Calculated properties

Sr$_2$ZnMoO$_6$ in I4/m | HSE06 | calculated VBM–CBM gap: 3.6 eV [experiment: band gap = 2.7 eV (powder, diffuse reflectance)]
rock-salt neodymium monoantimonide | r²SCAN+rVV10 (remark: 4f levels left out) | calculated VBM–CBM gap: 0.0 eV
GaTiTaO$_6$ in P4$_2$nm | HSE06 | calculated VBM–CBM gap: 3.6 eV
TiSn$_2$O$_6$ in P4$_2$/mnm | r²SCAN+U+rVV10 | calculated VBM–CBM gap: 2.5 eV
Sc$_2$PdIn$_8$ in P4/mmm | r2SCAN | calculated VBM–CBM gap: 0.0 eV
ZnSr2GeSi2 in Pmm2, No. 25 | r²SCAN+rVV10 | calculated VBM–CBM gap: 0.0 eV
MgBe2Te3 in Cmc21 | HSE06 | calculated VBM–CBM gap: 3.1 eV
ZnInAlS$_4$ in I-4 | HSE06 | calculated VBM–CBM gap: 3.3 eV
BaAl$_2$Sb$_2$O$_7$ in R32 | DD-r²SCANH with spin-orbit coupling | calculated VBM–CBM gap: 5.8 eV
CaGa$_2$Te$_4$ in Cccm | DD-RSH-CAM with spin-orbit coupling | calculated VBM–CBM gap: 1.1 eV
Ho$_3$GaS$_6$ in Cmc2$_1$ | HSE06 (remark: 4f levels left out) | calculated VBM–CBM gap: 3.0 eV [experiment: band gap = 3.03 eV (powder, optical absorption edge)]
ZrGeTe$_4$ in Cmc2$_1$ | evGW0 | calculated VBM–CBM gap: 0.8 eV [experiment: optical gap = 0.5 eV (roughly, an indirect gap, at room temperature, from a Tauc plot, on bulk flakes)]
Ba$_2$NdAlO$_5$ in P2$_1$ | HSE06 (remark: 4f levels left out) | calculated VBM–CBM gap: 5.4 eV
Zn4BeS5 in I-4 | r2SCAN | calculated VBM–CBM gap: 3.2 eV
digallium pentatelluride in C2/m | HSE06 | calculated VBM–CBM gap: 0.8 eV [experiment: Ga2Te5 (I4/m): smallest direct gap = 1.36 eV (film, optical absorption corrected for scattering)]
zinc(II) selenide | TASK | calculated VBM–CBM gap: 2.9 eV [experiment: band gap = 2.58 eV (sphalerite, at Γ)]
Na$_3$LaO$_3$ in P-31m | HSE06 | calculated VBM–CBM gap: 4.3 eV
Ho$_3$As$_2$S in Immm | r²SCAN+rVV10 (remark: 4f levels left out) | calculated VBM–CBM gap: 0.0 eV
Gd$_2$B$_4$O$_9$ in P-1 | HSE06 | calculated VBM–CBM gap: 7.2 eV
monazite-type calcium selenate | HSE06 | calculated VBM–CBM gap: 5.8 eV
CdBeS$_2$ in Pna2$_1$ | an optimally tuned hybrid with spin-orbit coupling | calculated VBM–CBM gap: 4.2 eV
cristobalite-like GeSe2 in I-42d | DD-RSH-CAM with spin-orbit coupling | calculated VBM–CBM gap: 2.7 eV [experiment: GeSe2 (amorphous, glass): optical gap = 2.24 eV (approximate)]
ordered Mg$_{0.2}$Zn$_{0.8}$O in C2/m | HSE06 | calculated VBM–CBM gap: 3.2 eV [experiment: Mg0.2Zn0.8O (alloy, wurtzite, P63mc): optical gap = 3.75 eV (film, 300 K, nominal composition, Mg fraction 0.1725 by EDX, Tauc plot of absorption)]
InSbSe$_2$ in R-3m | HSE06 | calculated VBM–CBM gap: 0.0 eV